{"compound": "Sn3SiO8", "space_group": "Cmmm", "system": "neutral O vacancy (next to 1 Si), 24-atom cell, from the pure elements", "method": "SevenNet-0 (machine-learned potential)", "defect formation enthalpy ΔHf [eV]": 3.90}
{"compound": "vacancy-ordered double perovskite Cs₂PdI₆", "method": "DFT (PBEsol)", "calculated gap between the highest occupied and lowest unoccupied levels [eV]": 0.000}
{"compound": "Co-Pt-Ni compound CoPt₂Ni", "space_group": "Pmmm", "system": "(110) surface, 6.5 Å thin film", "method": "MACE-MPA-0 (machine-learned potential)", "surface energy γ [J/m^2]": 1.74}
{"compound": "α-Al2O3", "space_group": "R-3c", "system": "(0001) surface, 8.8 Å film", "method": "PBEsol+D3(BJ)", "electron affinity [eV]": 1.84, "experimental value": "Al2O3 (phase not stated): electron affinity = 1.35 eV"}
{"compound": "palladium selenide (PdSe₂)", "space_group": "Pa3̄", "system": "Sb at the Se position, 1/16 substitution", "method": "AM05", "DOS near EF (about ±0.4 eV) [states/eV per atom]": 0.545}
{"compound": "cubic Ba₂YTaO₆ (110) surface", "system": "6.0 Å thin film", "method": "DFT (PBEsol)", "mean NN distance [angstrom]": 2.105, "z_max − z_min of the slab's atomic positions [angstrom]": 5.091, "minimum nearest-neighbour distance [angstrom]": 1.851}
{"compound": "sinoite (Si₂N₂O)", "system": "neutral missing N atom, pure-element reservoirs, 30-atom supercell", "method": "SevenNet-0+D3(BJ) (machine-learned potential)", "defect formation enthalpy ΔHf [eV]": 5.35}
{"compound": "gallium aluminum arsenide (Ga₅AlAs₆)", "space_group": "P3m1", "system": "neutral native Al interstitial, pure-element reservoirs, 36-atom supercell", "method": "PET-OMAD-S (machine-learned potential)", "defect formation enthalpy ΔHf [eV]": 1.41}
{"compound": "NbSe2", "space_group": "P63/mmc", "system": "sheet, 2 layers", "method": "r2SCAN meta-GGA", "workfunction [eV]": 5.72, "experimental value": "NbSe2 (P63/mmc): work function = 5.9 eV"}
{"compound": "Ag-Cu-Sn compound Ag₂CuSn", "space_group": "Pmn2₁", "method": "vdW-DF", "DOS near EF (about ±0.2 eV) [states/eV per atom]": 0.266}
{"compound": "NbWS₂Te₂", "space_group": "P6̄m2", "method": "r2SCAN+rVV10", "lattice parameter along the a axis [angstrom]": 3.331, "length of lattice vector c [angstrom]": 13.74}
{"compound": "neodymium lanthanum bromide (NdLaBr₄)", "space_group": "C2/m", "system": "2D form, 1 monolayer", "method": "DFT-LDA", "largest atomic spin magnetic moment [μ_B]": 3.637}
{"compound": "Hf2Sn2Se3S5", "space_group": "Cm", "system": "sheet, 1 layer", "method": "PBE+D3(BJ)", "remark": "doubtful", "electron affinity [eV]": 6.10}
{"compound": "hafnium titanium niobium oxide (Hf₂TiNbO₈)", "space_group": "I4̄m2", "method": "MACE-MPA-0 (machine-learned potential)", "volume per atom [Å3/atom]": 10.5}
{"compound": "TiBrCl", "space_group": "P4/nmm", "method": "DFT-LDA", "largest atomic spin magnetic moment [μ_B]": 1.528}
{"compound": "magnesium zinc oxide (MgZn₃O₄)", "space_group": "P3m1", "system": "neutral Mg on the Zn site (site 1 of 6), pure-element reservoirs, 48-atom supercell", "method": "MACE-MPA-0 (machine-learned potential)", "defect formation enthalpy ΔHf [eV]": -2.41}
{"compound": "Al₄AsSb₃ (112̄0) surface", "space_group": "R3m", "system": "6.4 Å thin film", "method": "DFT (PBEsol)", "electron affinity [eV]": 4.81}
{"compound": "indium aluminum gallium phosphide (In₂AlGaP₄)", "space_group": "Cm", "method": "MACE-MPA-0 (machine-learned potential)", "mixing energy relative to InGaP₂ and InAlP₂ in the P3m1 structure [meV/atom]": 1.112}
{"compound": "In2SeS", "space_group": "R3m", "method": "optB88-vdW", "remark": "doubtful: it includes the strain energy of another functional's geometry", "enthalpy of formation [eV/atom]": -0.58}
{"compound": "CoAgAl2", "space_group": "P4/mmm", "system": "(110) surface, 6.1 Å film", "method": "DFT (PBEsol)", "DOS near EF (about ±0.2 eV) [states/eV per atom]": 0.718, "largest atomic spin magnetic moment [μ_B]": 0.372}
{"compound": "CuBS₂", "space_group": "I4̄2d", "system": "neutral B on the Cu site, supercell of 32 atoms", "method": "r2SCAN meta-GGA", "average outward displacement of the defect's nearest neighbors [angstrom]": -0.221, "largest displacement of a host atom [angstrom]": 0.227}
{"compound": "wurtzite CdSe", "space_group": "P63mc", "system": "(10-10) surface, 14.8 Å film", "method": "rVV10", "electron affinity [eV]": 4.73, "experimental value": "CdSe (P63mc): electron affinity = 4.95 eV (approximate value)"}
{"compound": "titanium oxide (TiO₂)", "space_group": "P4₂/nmc", "method": "r2SCAN0", "calculated E_gap [eV]": 5.06, "experimental value": "TiO2 (TiO2(B)): band gap = 3.0 eV (n-type)"}
{"compound": "WMoS₃Se", "space_group": "Cm", "method": "rev-vdW-DF2", "volume per atom [Å3/atom]": 18.6}
{"compound": "silver boride (AgB)", "space_group": "P6₃/mmc", "method": "LAK", "DOS near EF (about ±0.4 eV) [states/eV per atom]": 0.190}
{"compound": "Sb₂SeTe₂", "system": "2D form", "method": "DFT (PBEsol)", "lattice parameter along the a axis [angstrom]": 4.159, "height difference Δz between the highest and lowest atoms [angstrom]": 7.032}
{"compound": "gallium vanadium nitride (Ga₃V₃N₈)", "space_group": "P6̄", "system": "O at the N position (next to 3 V), 1/16 substitution", "method": "DFT (PBEsol)", "remark": "doubtful", "DOS near EF (about ±0.4 eV) [states/eV per atom]": 0.252}
{"compound": "Li2O", "space_group": "Fm-3m", "system": "neutral O vacancy, 48-atom cell, Li-rich", "method": "PET-OMat-S+D3(BJ) (machine-learned potential)", "defect formation enthalpy ΔHf [eV]": 1.40}
{"compound": "fluorite-type CoSi₂ (111) surface", "system": "15.4 Å thin film", "method": "DFT (PBE)", "remark": "doubtful: it includes the strain energy of another functional's geometry", "surface energy γ [J/m^2]": 1.47}
{"compound": "SnPS₃", "space_group": "R3̄", "system": "2D form, 1 monolayer", "method": "PBE0@PBE", "calculated E_gap [eV]": 2.98}
{"compound": "VMnO3", "space_group": "R32", "method": "DFT (PBEsol)", "magnetic moment [Bohr magnetons per atom]": 1.20}
{"compound": "Mo (110) surface", "space_group": "Im3̄m", "system": "6.6 Å thin film", "method": "DFT-LDA", "DOS near EF (about ±0.2 eV) [states/eV per atom]": 1.030}